crystal, symmetry, system, functional, remark, result, expt.
Ba2ZrSnO6, "P4/mmm, no. 123", -, DFT (PBEsol), without LO-TO splitting, maximum zone-center phonon frequency (no LO-TO splitting) 714 1/cm, -
Pd2MgNiO4, C2/m, -, HSE06 hybrid DFT, -, net magnetic moment μ 0.06 μ_B/atom, -
BaLaAlO4, "I4mm, no. 107", -, DFT (PBEsol), -, harmonic mean of the directional hole effective masses 1.197 m0; Voigt–Reuss–Hill shear modulus 71.66 GPa; VRH-averaged elastic modulus E 185.0 GPa; C11 235.9 GPa; C12 101.8 GPa, -
Nb3CN2, "C2/m, no. 12", biaxially strained by -2.25% in the (001) plane, DFT (PBEsol), -, volume per atom 10.4 Å³ per atom, -
CoNi2B3, Cmcm, -, DFT (PBE), -, E_f -0.29 eV per atom, -
BiSbS3, "C2/m, no. 12", -, HSE06 hybrid DFT, -, "theoretical direct gap E_g,dir 0.676 eV", -
NbO, "Pm-3m, no. 221", -, DFT-LDA, -, volume per atom 12.3 Å³ per atom, volume = 12.44 Å³/atom (diffraction)
CuAl3, "C2/m, no. 12", -, PET-OMAD-S (machine-learned potential), -, Voigt–Reuss–Hill shear modulus 34.63 GPa; VRH-averaged elastic modulus E 92.22 GPa; Poisson's ratio (Hill) 0.331; isotropic aggregate V_P 5.803 km/s; S-wave velocity of the polycrystalline material 2.914 km/s; θ_D from the mean sound velocity 397.1 K, -
Cu3AgI4, "P-43m, no. 215", -, DFT-LDA, -, volume per atom 27.6 Å³ per atom, -
Sr2ZnReO6, "Fm-3m, no. 225", -, WC, -, net magnetic moment μ 0.10 μ_B/atom, -
AgRu, "P-6m2, no. 187", -, r2SCAN meta-GGA, without LO-TO splitting, maximum zone-center phonon frequency (no LO-TO splitting) 206 1/cm, -
hexagonal La2O2S, P-3m1, +6.75% shear strain between [11-20] and [1-100], DFT (PBE), -, nearest-neighbor distance averaged over all atoms 2.518 Å; shortest center-to-vertex distance in the S coordination polyhedron 2.999 Å; longest S–X distance (X = first-shell neighbor) 3.107 Å, -
Ba2TiSnO6, "Fm-3m, no. 225", under 6 GPa, DFT (PBE), -, theoretical energy band gap 3.18 eV, -
ordered MoS0.5Se1.5, "P3m1, no. 156", biaxially strained by +2% in the (0001) plane, DFT-LDA, -, volume per atom 19.4 Å³ per atom, -
Ca2H2ClBr, P4mm, -1% biaxial strain in the (001) plane, optB88-vdW, -, volume per atom 17.9 Å³ per atom, -
W2Re2SSe7, P3m1, -, DFT-LDA, -, density of states within about 0.4 eV of the Fermi energy 0.548 states/eV per atom, -